[DFT (PBE)] hP12-WB2: bulk modulus K = 322 GPa; vs expt.: bulk modulus 349 GPa (powder, ultrasonic)
[HSEsol] Hg3Se2Br2 [No. 12]: calculated bandgap energy = 2.29 eV; vs expt.: band gap 2.22 eV (direct)
[r2SCAN0] α-Fe2SiO4: volume = 10.8 Å³ per atom; vs expt.: volume 10.98 Å³/atom (diffraction)
[revPBE] A15 Ti3Ir [Pm-3n]: formation energy = -0.56 eV per atom
[revPBE] L10 FePt: longitudinal sound speed cl = 4.58 km s⁻¹, transverse acoustic velocity = 2.44 km s⁻¹, θD = 332 K; vs expt.: FePt (L1_0, P4/mmm): Debye temperature 340 K (correlated Debye model)
[r2SCAN+U] orthorhombic TmFeO3 (remark: in its own antiferromagnetic order; 4f moments left out): magnetic moment per atom = 0.00 μB/atom
[DFT (PBEsol)] Sr [Fm-3m]: bulk modulus K = 13 GPa; vs expt.: bulk modulus 11.6 GPa (300 K)
[PBE+D3] KB6 [Pm-3m]: volume = 10.5 Å³ per atom
[OFR2] hexagonal close-packed Zn (remark: without LO-TO splitting): maximum zone-center phonon frequency (no LO-TO splitting) = 130 cm^-1; vs expt.: highest zone-centre phonon 4.57 THz (hcp, 80 K, Γ3+ mode)
[r2SCAN+D4] La2ZrS5 [No. 62]: calculated Eg^dir = 1.42 eV
[revPBE] SrAuSi3 [No. 107]: formation energy = -0.34 eV per atom
[DFT (PBE)] YbVO4 [I41/amd]: μ_spin(Yb) = 0.81 Bohr magnetons
[BEEF-vdW] orthorhombic SrH2: volume = 15.4 Å³ per atom; vs expt.: volume 14.93 Å³/atom (293 K, diffraction)
[PBE0] wurtzite BeO [P63mc]: calculated bandgap energy = 10.39 eV; vs expt.: band gap 10.59 eV (ground-state structure, not zinc-blende; at Γ)
[revPBE+D3] 1T-VSe2: lattice constant a = 3.275 angstrom, lattice parameter c = 5.777 angstrom; vs expt.: a = 3.36, c = 6.09 Å (1T)
[PBE0] Eu [No. 229]: θD = 128 K; vs expt.: Eu (phase not stated): Debye temperature 118 K (from elastic constants, value at 0 K)
[PBE+D3] C15 LuFe2 [Fd-3m]: formation energy = -0.19 eV per atom
[r2SCANh] SmAlO3 perovskite: lattice constant a = 5.279 angstrom, unit cell dimension b = 7.450 angstrom, lattice parameter c = 5.273 angstrom; vs expt.: a = 5.29, b = 7.474, c = 5.291 Å (diffraction, on the paper's own axes)
[HSEsol] antifluorite Mg2Sn: C33 = 89.2 GPa, C44 = 38.9 GPa, C66 = 38.9 GPa; vs expt.: C44 36.6 GPa (sound velocities)
[BLYP] P-phase NaNbO3 [Pbcm]: formation energy = -2.66 eV per atom; vs expt.: formation enthalpy -1287 kJ/mol (orthorhombic, 298 K)
[RPBE] CsDyCdSe3 [No. 63]: volume = 35.1 Å³ per atom; vs expt.: volume 31.00 Å³/atom (153 K, diffraction)
[vdW-DF2] perovskite SmScO3: lattice constant a = 5.898 angstrom, unit cell dimension b = 8.140 angstrom, lattice parameter c = 5.630 angstrom; vs expt.: a = 5.758, b = 7.975, c = 5.531 Å (diffraction, on the paper's own axes)
[r2SCAN meta-GGA] Tl2O [No. 166]: cohesive energy = 3.00 eV per atom; vs expt.: cohesive energy 2.69 eV per atom (heats of formation)
[DFT-LDA] c-In2O3: volume = 12.7 Å³ per atom; vs expt.: volume 12.94 Å³/atom (diffraction)
[DFT (PBE)] K2AgVS4 [No. 70]: formation energy = -0.97 eV per atom
[B3LYP] zircon-type ScPO4 [No. 141]: calculated Eg^dir = 6.99 eV
[r2SCAN+D3] tetragonal Cd3P2: calculated bandgap energy = 0.43 eV; vs expt.: band gap 0.5 eV (bulk)
[GLLB-SC] rock-salt SrO [No. 225], r2SCAN-optimized structure: calculated bandgap energy = 6.96 eV; vs expt.: band gap 5.8 eV
[LAK] OsTe2 [Pa-3]: formation energy = -0.06 eV per atom
[B3LYP] LiIO3 [P63]: electronic dielectric constant = 3.11; vs expt.: electronic permittivity 3.61 (in the basal plane, measured optical dielectric tensor)
[AM05] BiTeI [No. 156] (remark: it relaxed far from the starting structure): volume = 57.2 Å³ per atom
[rVV10] Na2Ti2Sb2O [No. 139]: volume = 20.8 Å³ per atom; vs expt.: volume 20.40 Å³/atom (diffraction)